Calculated properties

We ran PBEsol on MnP (Pnma) and found that its cell parameter a is 5.248 Å, its unit cell dimension b is 2.900 Å, its unit-cell parameter c is 5.820 Å, its crystal density is 6.443 g/cm^3, its mean nearest-neighbour (NN) spacing is 2.238 Å and its minimum interatomic distance is 2.238 Å. Experimentally, it has a = 5.251, b = 3.167, c = 5.91 Å (single crystal, 298 K, single-crystal X-ray diffraction, on the paper's own axes) and a density of 5.776 g/cm³ (X-ray).
We ran PBE on Co substituting for Fe in Fe2Pt3PdNi2 (Cmmm) (25% Co) and found that its cell parameter a is 7.319 Å, its unit cell dimension b is 7.709 Å, its unit-cell parameter c is 3.870 Å, its mean distance between the dopant and its 12 nearest neighbours is 2.680 Å and its relative change in volume per atom is -0.545 %.
When an O-for-N substitution in AlN (F-43m) (1 in every 27 substituted) is calculated with PBEsol, the cell parameter a is 4.376 Å, the mean distance between the dopant and its 4 nearest neighbours is 1.962 Å and the relative change in volume per atom is -0.113 %.
We ran PBEsol on Cd5HgS6 (Pm) and found that its cell parameter a is 7.152 Å, its unit cell dimension b is 4.133 Å, its unit-cell parameter c is 10.12 Å, its crystal density is 5.303 g/cm^3, its mean nearest-neighbour (NN) spacing is 2.527 Å and its β (conventional cell) is 90.03 °.
We ran PBE on MgIn3 (Pm-3m) and found that its cell parameter a is 4.662 Å, its crystal density is 6.045 g/cm^3, its mean nearest-neighbour (NN) spacing is 3.296 Å and its minimum interatomic distance is 3.296 Å. In the lab, MgIn3 (Pm-3m) shows a = 4.6 Å (L1_2 (AuCu3 type)).
When an As-for-Fe substitution in Co3NiFe8 (Pm-3m) (1 in every 16 substituted) is calculated with PBEsol, the cell parameter a is 5.395 Å, the mean distance between the dopant and its 4 nearest neighbours is 2.355 Å and the relative change in volume per atom is 0.539 %.
When ordered Si0.5Sn0.5 (P3m1) is calculated with PBEsol, the cell parameter a is 4.240 Å, the unit-cell parameter c is 10.36 Å, the crystal density is 4.534 g/cm^3, the mean nearest-neighbour (NN) spacing is 2.512 Å and the shortest distance between non-H atoms is 2.343 Å.
We ran PBE on a Sn-for-Ga substitution in LuGaAl2O6 (R3) (1 in every 4 substituted) and found that its cell parameter a is 5.103 Å, its unit-cell parameter c is 13.99 Å, its mean distance between the dopant and its 6 nearest neighbours is 2.252 Å and its relative change in volume per atom is 3.078 %.
We ran r2SCAN on Sr2Pd2In (C2/c) and found that its cell parameter a is 10.47 Å, its unit cell dimension b is 6.055 Å, its unit-cell parameter c is 8.366 Å, its crystal density is 6.478 g/cm^3, its mean nearest-neighbour (NN) spacing is 2.944 Å and its β (conventional cell) is 103.7 °. When it is measured, a = 10.487, b = 6.035, c = 8.306 Å (Crystal structure determination, on the paper's own axes).
When a Ga-for-Zn substitution (site 2 of 4) in MgZn2O3 (P3m1) (1 in every 12 substituted) is calculated with PBEsol, the cell parameter a is 3.258 Å, the unit-cell parameter c is 15.53 Å, the mean distance between the dopant and its 4 nearest neighbours is 1.892 Å and the relative change in volume per atom is 0.689 %.
We ran PBEsol on a Zr-for-vanadium substitution in Mn2V2O7 (C2/m) (1 in every 6 substituted) and found that its cell parameter a is 6.313 Å, its unit cell dimension b is 8.599 Å, its unit-cell parameter c is 5.089 Å, its mean distance between the dopant and its 4 nearest neighbours is 1.970 Å and its relative change in volume per atom is 2.284 %.
We ran PBE on TaNi3 (Pmmn) and found that its cell parameter a is 4.251 Å, its unit cell dimension b is 5.115 Å, its unit-cell parameter c is 4.553 Å, its crystal density is 11.98 g/cm^3, its mean nearest-neighbour (NN) spacing is 2.537 Å and its minimum interatomic distance is 2.529 Å. Experimentally, TaNi3 (Pmmn) has a = 4.25, b = 5.114, c = 4.542 Å (diffraction, on the paper's own axes).